{"formula": "Zn5MgO6", "sg": "P-3m1, #164", "case": "uniaxially strained by +1% along [0001], zero transverse strain", "xc": "mBEEF", "energy relative to the unstrained cell [meV/atom]": 1.545, "uniaxial stress, positive in tension [GPa]": 2.550}
{"formula": "AgIn2Sc3Se8", "sg": "R3m, #160", "xc": "GGA-PBEsol", "remark": "without LO-TO splitting", "highest zone-center phonon frequency [cm⁻¹]": 285}
{"formula": "HfCs2Br2I4", "sg": "C2/m, #12", "xc": "r²SCAN", "volume [Å³ per atom]": 43.1}
{"formula": "Sc2O2S", "sg": "P-3m1", "case": "+3% biaxial strain in the (0001) plane", "xc": "r²SCAN", "energy relative to the unstrained cell [meV/atom]": 18.73, "mean in-plane stress, positive in tension [GPa]": 7.138}
{"formula": "AcOH", "sg": "R-3m, #166", "xc": "r²SCAN", "formation energy [eV per atom]": -2.36}
{"formula": "TiNbGeSi3", "sg": "C2, #5", "case": "at the lattice parameters of HfTiGeSi3", "xc": "r²SCAN+D3(BJ)", "calculated band gap [eV]": 0.00}
{"formula": "Pb6S5Se", "sg": "C2/m, #12", "xc": "GGA-PBEsol", "calculated smallest direct gap [eV]": 0.187}
{"formula": "α-GeTe", "sg": "R3m", "case": "-0.5% uniaxial strain along [1-100]", "xc": "r²SCAN", "energy relative to the unstrained cell [meV/atom]": 0.148, "uniaxial stress, positive in tension [GPa]": -0.335}
{"formula": "AlIrOsTi", "sg": "F-43m, #216", "xc": "WC", "volume [Å³ per atom]": 13.9}
{"formula": "Al3Co2Ag", "sg": "P4/mmm, #123", "xc": "HSE06", "remark": "doubtful: it includes the strain energy of another functional's geometry", "formation energy [eV per atom]": -0.31}
{"formula": "AgTiZr", "sg": "I4mm, #107", "case": "uniaxial strain ∥ [100]: -1%", "xc": "HSE06", "density of states within about 0.2 eV of the Fermi level [states/eV per atom]": 0.374, "mean Fermi velocity [10⁵ m/s]": 5.002, "energy relative to the unstrained cell [meV/atom]": 0.751, "uniaxial stress, positive in tension [GPa]": -1.245}
{"formula": "InCuNO", "sg": "Pmc21, #26", "xc": "MACE-MPA-0 (machine-learned potential)", "remark": "without LO-TO splitting", "highest zone-center phonon frequency [cm⁻¹]": 467}
{"formula": "ZnCd2BeTe4", "sg": "R3m, #160", "case": "(0001) biaxial strain, ε = +1%", "xc": "PET-OMAD-S (machine-learned potential)", "energy relative to the unstrained cell [meV/atom]": 1.337, "mean in-plane stress, positive in tension [GPa]": 0.742}
{"formula": "Nb4Ta3", "sg": "I4/mmm, #139", "xc": "HSE06", "bulk modulus [GPa]": 191}
{"formula": "Al3InPSb3", "sg": "R3m, #160", "case": "uniaxial strain ∥ [11-20]: -1%", "xc": "PET-OMAD-S+D3(BJ) (machine-learned potential)", "remark": "without LO-TO splitting", "highest zone-center phonon frequency [cm⁻¹]": 426}
{"formula": "ZnMgRb2F6", "sg": "Fm-3m, #225", "xc": "GGA-PBEsol", "static dielectric constant": 7.0}
{"formula": "PdTiBa2O6", "sg": "Fm-3m, #225", "xc": "r²SCAN", "remark": "doubtful", "hole mass (harmonic mean over directions) [m_e]": 2.912}
{"formula": "Ta4PdPt5", "sg": "Amm2", "xc": "LDA", "remark": "doubtful: it includes the strain energy of another functional's geometry", "energy of mixing from Ta2Pd3 and Ta2Pt3 in the I4/mmm structure [meV/atom]": -15.62}
{"formula": "dry ice (carbon dioxide)", "case": "2 GPa", "xc": "LDA", "remark": "without LO-TO splitting", "highest zone-center phonon frequency [cm⁻¹]": 2395, "measured": "CO2 (alpha-CO2 (cubic), Pa-3): highest zone-centre phonon = 2344 cm⁻¹ (film, 65 K, infrared transmission spectroscopy)"}
{"formula": "AuCs5I4", "sg": "I4/mmm, #139", "xc": "LDA", "volume [Å³ per atom]": 50.2}
{"formula": "TiAg2Au", "sg": "I4/mmm", "xc": "PBEsol+SOC", "density of states within about 0.2 eV of the Fermi level [states/eV per atom]": 0.833, "largest spin moment on one atom [μB]": 0.287, "largest orbital moment on one atom, in size [μB]": 0.027}
{"formula": "Au2Mo3V3", "sg": "R32, #155", "case": "at the lattice parameters of V3Mo3Ni2", "xc": "r²SCAN", "remark": "without LO-TO splitting", "highest zone-center phonon frequency [cm⁻¹]": 333}
{"formula": "Cu4YMg", "sg": "F-43m, #216", "case": "at the lattice parameters of MgYCo4", "xc": "PET-OMat-S (machine-learned potential)", "lowest optical phonon at the zone centre (negative if imaginary) [cm⁻¹]": 128.6}
{"formula": "SnAlNaTeSe3", "sg": "P1, #1", "case": "4 GPa", "xc": "PBEsol+D3(BJ)", "calculated smallest direct gap [eV]": 1.767}
{"formula": "AcZn2PAs4", "sg": "I-42m", "xc": "GGA-PBEsol", "volume [Å³ per atom]": 22.7}
{"formula": "HfZr3In2", "sg": "P-3m1", "xc": "HSE06", "calculated band gap [eV]": 0.00}
{"formula": "AgPt2Sc", "sg": "I4/mmm, #139", "case": "at the lattice parameters of ScPt2Zn", "xc": "HSE12s", "density of states within about 0.2 eV of the Fermi level [states/eV per atom]": 0.242, "mean Fermi velocity [10⁵ m/s]": 8.202}
{"formula": "TiZrTe4", "sg": "P2/m, #10", "case": "(100) biaxial strain, ε = +1.2%", "xc": "rVV10", "remark": "without LO-TO splitting", "highest zone-center phonon frequency [cm⁻¹]": 225}
{"formula": "VSi2C3", "sg": "P3m1", "xc": "PET-OMat-S (machine-learned potential)", "remark": "without LO-TO splitting", "highest zone-center phonon frequency [cm⁻¹]": 787}
{"formula": "A-type lanthanum oxide", "case": "(10-10) biaxial strain, ε = +2.4%", "xc": "GGA-PBEsol", "remark": "without LO-TO splitting", "highest zone-center phonon frequency [cm⁻¹]": 434, "measured": "unstrained La2O3 (P-3m1): highest zone-centre phonon = 408 cm⁻¹ (single crystal, Raman spectroscopy)"}
{"formula": "AgNiY2", "sg": "Amm2, #38", "case": "under +2.25% shear between [001] and [100]", "xc": "r²SCAN", "density of states within about 0.2 eV of the Fermi level [states/eV per atom]": 0.636, "mean Fermi velocity [10⁵ m/s]": 4.127, "energy relative to the unstrained cell [meV/atom]": 0.919, "shear stress [GPa]": 0.578}
{"formula": "HgMg3Te4", "sg": "P-43m, #215", "case": "uniaxially strained by +3% along [001], zero transverse strain", "xc": "DD-RSH-CAM", "calculated smallest direct gap [eV]": 2.197}